Calculated properties

crystal  space group  case  theory  formation energy [eV per atom]  observed
tetragonal Cu30Si2H  P4/mmm, No. 123  no spin  r2SCAN  0.00  -
skutterudite RhAs3  -  -  r2SCAN+rVV10  -0.50  -
Pd5InAl2  Cmmm  -  r2SCAN  -0.70  -
triclinic RbC4O4N3H2  P-1, No. 2  -  r2SCAN  -0.67  -
Ga3Sb(NO2)4(NO3)16  I-4  -  HSE06+D3  -0.36  -
cubic Nb3Pt  Fm-3m, No. 225  -  r2SCAN  -0.28  -
trigonal Cs3As5O9  P31m, No. 157  -  r2SCAN  -1.54  -
ZrSnO4  P2/c  -  r2SCAN  -2.77  -
tetragonal TiCuGa2  P4/mmm, No. 123  -  r2SCAN+rVV10  -0.42  -
orthorhombic ordered Mg0.5Zn0.5Se0.5S0.5  Pna2_1, No. 33  -  r2SCAN+rVV10  -1.21  -
cubic Sc3AlO6  Ia-3, No. 206  -  r2SCAN  -3.66  -
PdTe2  P-3m1  -  optB86b-vdW  -0.33  formation enthalpy = -75.75 kJ/mol, or -0.2617 eV/atom (298.15 K, solution calorimetry)
spinel CaCr2O4  -  -  r2SCAN+U  -2.64  CaCr2O4 (Pnma): formation enthalpy = -1830 kJ/mol (298 K, thermochemical tables)
orthorhombic NdRh3Si2  Imma, No. 74  -  r2SCAN  -1.11  -
orthorhombic Ca6Pd5  Immm, No. 71  -  r2SCAN  -0.62  -
Ni3O4  Fd-3m  -  r2SCAN  -1.13  -